Simulation summary

With HSE06, we obtain for Sc15Ta16O60(AsO4) in C2 a calculated E_g (with SOC) of 4.25 eV.
Calculations on Hg5Te4Se in P3m1 with r²SCAN+rVV10 yield a shear modulus of 12 GPa and a Young modulus of 33 GPa.
With HSE06, we obtain for CaAs2S2F4 in I4/mmm, No. 139 a calculated band-gap energy of 1.74 eV.
Calculations on the hafnium lead carbide Hf3PbC2 in P63/mmc, No. 194 with r2SCAN yield an average volume per atom of 16.1 Å³/atom.
With r2SCAN, we obtain for the chromium rhodium telluride CrRh2Te4 in C2/m, No. 12 a largest local moment of 3.55 μ_B, a μ_0M_s of 0.00 T, a magnitude of the spin polarisation P at the Fermi energy of 0.00 % and a magnetic energy difference ΔE = E_other − E_FM (lowest-energy other order) of -18 meV per magnetic atom.
Calculations on Ba4MgSi2N6 in Fddd, No. 70 with derived from a search for surface states (r²SCAN) yield a fraction of the bulk semilocal band gap retained at the surface of 56 %.
Calculations on the erbium magnesium telluride Er2MgTe4 in Fd-3m, No. 227 with r²SCAN+rVV10 yield a shear modulus of 15 GPa and a Young modulus of 41 GPa.
Calculations on the lanthanum magnesium germanide La4Mg7Ge6 in C2/m, No. 12 with PBEsol yield a compression modulus of 61 GPa.
Calculations on Ag2HgGeTeS3 in Cm, No. 8 with HSE06 with spin-orbit coupling where it matters, at 300 K yield a hole density-of-states effective mass (HSE06) of 1.65 mₑ.
Calculations on zirconium nitride fluoride in P21/c, No. 14 with G0W0 from r²SCAN, before the exciton yield a one-shot GW bandgap before subtracting the exciton binding energy of 3.53 eV.
With r2SCAN, we obtain for HoCr4Al8 in I4/mmm a volumetric mass density of 4.66 g cm⁻³, an E_hull (compound itself excluded from the hull) of -1 meV atom⁻¹ and a N(E_F) of 0.28 per eV per atom.
With r2SCAN, we obtain for NdMn2Si2 in I4/mmm an average volume per atom of 17.8 Å³/atom. In the lab, it shows a volume of 17.17 Å³/atom (diffraction).
Calculations on LuBiO4 in P4/nbm with r²SCANh yield a calculated band-gap energy of 1.97 eV.
With r²SCAN+U, we obtain for Sr4CaMg4Co3(PO4)8 in P1, No. 1 an enthalpy of formation of -2.83 eV/atom.
Calculations on intermetallic Fe5Zn3 in Cmmm, No. 65 with r2SCAN yield a minimum anti-site pair energy of 0.09 eV.
Calculations on Cs2SiS3 in C2/m with r2SCAN yield a calculated band-gap energy of 3.42 eV.
With r2SCAN, we obtain for the (130) face of potassium calcium iodide in Cmcm, No. 63 an ionization potential of 5.92 eV.
Calculations on the (110) surface of ScAlN2 in Pmc21 with G0W0 from r²SCAN, with the vacuum from r²SCAN yield a one-shot GW electron affinity at the most stable facet of 0.98 eV and an ionisation energy of the most stable surface (G₀W₀) of 5.48 eV.
With r2SCAN, we obtain for the strontium yttrium silver sulfide Sr2YAg5S6 in C2/m, No. 12 an average volume per atom of 22.1 Å³/atom.
Calculations on the (010) face of niobium molybdenum boride NbMoB in Cmcm, No. 63 with RPA, on RPBE's structures yield a RPA adsorption energy of CO of -2.95 eV.
Calculations on GdMnAl4 in Cmcm with r2SCAN yield an enthalpy of formation of -0.33 eV/atom.
Calculations on the (310) face of ThMn12-type titanium beryllide with r2SCAN yield a surface energy γ of 2.59 J m⁻².
With r2SCAN, we obtain for the copper nickel oxide Cu3NiO6 in P2/m, No. 10 a magnetization M of 0.00 μB per atom.
Calculations on SrGe2O5 in Cmce, No. 64 with r2SCAN yield a compression modulus of 123 GPa.